DFT results

With GW (G₀W₀@r2SCAN), we obtain for C1 N1 Na1 O1 (R3m, No. 160) a calculated band gap of 8.28 eV. With G0W0 with spin-orbit coupling, we obtain for S2 Sb1 (C2/m, No. 12) a calculated band gap of 1.73 eV. With hybrid DFT (HSE06), we obtain for Mn1 Pt2 Se6 (C2/m, No. 12) a calculated band gap of 0.40 eV. Calculations on Ba24 Ca1 O32 Sr7 (R3m, No. 160) with r2SCAN0 yield a calculated band gap of 4.50 eV. With an optimally tuned hybrid with spin-orbit coupling, we obtain for Ag1 Cl3 Mg1 (R-3, No. 148) a calculated band gap of 6.32 eV. Calculations on Ge1 Mg40 N32 Zn7 (Imm2, No. 44) with DFT (r2SCAN) yield a calculated band gap of 0.40 eV. Calculations on Ag2CdSiTe2Se2 (Fmm2) with hybrid DFT (HSE06) yield a calculated band gap of 0.93 eV. With hybrid DFT (HSE06), we obtain for Ag2 O3 Si1 (P2₁2₁2₁, No. 19) a calculated band gap of 2.02 eV. With DFT (r2SCAN), we obtain for Li1 Pd3 Si2 (P2₁/m, No. 11) a calculated band gap of 0.00 eV. Calculations on ordoñezite (ZnSb₂O₆) with hybrid DFT (HSE06) yield a calculated band gap of 2.77 eV. As measured, it has a band gap of 3.35 eV (powder, UV-vis diffuse reflectance). With hybrid DFT (HSE06), we obtain for Sb1 Se1 Zr1 (Immm, No. 71) a calculated band gap of 0.00 eV. Calculations on Cs2LiPSe4 (Fddd) with hybrid DFT (HSE06) yield a calculated band gap of 2.73 eV. With HSE06 with spin-orbit coupling, we obtain for Ag2 Ge1 Mg1 O4 (I-4, No. 82) a calculated band gap of 1.93 eV. With hybrid DFT (HSE06), we obtain for O8 Pb6 Si1 (F-43m, No. 216) a calculated band gap of 3.01 eV. With DFT (r2SCAN), we obtain for Ba4In6O13 (Iba2) a calculated band gap of 0.88 eV. Calculations on BiGeTe3 (P-31m) with rev-vdW-DF2 yield a calculated band gap of 0.00 eV. Calculations on Al1 P1 S1 Zn1 (R3m, No. 160) with r2SCANh yield a calculated band gap of 3.08 eV. Calculations on O32 Sr16 V7 W1 (P4/mmm, No. 123) with r2SCAN+U yield a calculated band gap of 0.60 eV. Calculations on As1 O16 P3 Sb4 (Cm, No. 8) with hybrid DFT (HSE06) yield a calculated band gap of 4.75 eV. Calculations on As2 Ge3 Se6 (R-3m, No. 166) with hybrid DFT (HSE06) yield a calculated band gap of 0.53 eV. With DFT (r2SCAN), we obtain for B1 Pr1 Pt3 (P4mm, No. 99) (remark: 4f levels left out) a calculated band gap of 0.00 eV. With DD-RSH-CAM with spin-orbit coupling, we obtain for Al1 N1 O2 Zn2 (Cmc2₁, No. 36) a calculated band gap of 4.13 eV. Calculations on As2 Au1 K5 (P6₃/mmc, No. 194) with hybrid DFT (HSE06) yield a calculated band gap of 1.06 eV. With hybrid DFT (HSE06), we obtain for Ge1 Mg1 O6 Te1 (P4₂nm, No. 102) a calculated band gap of 3.10 eV.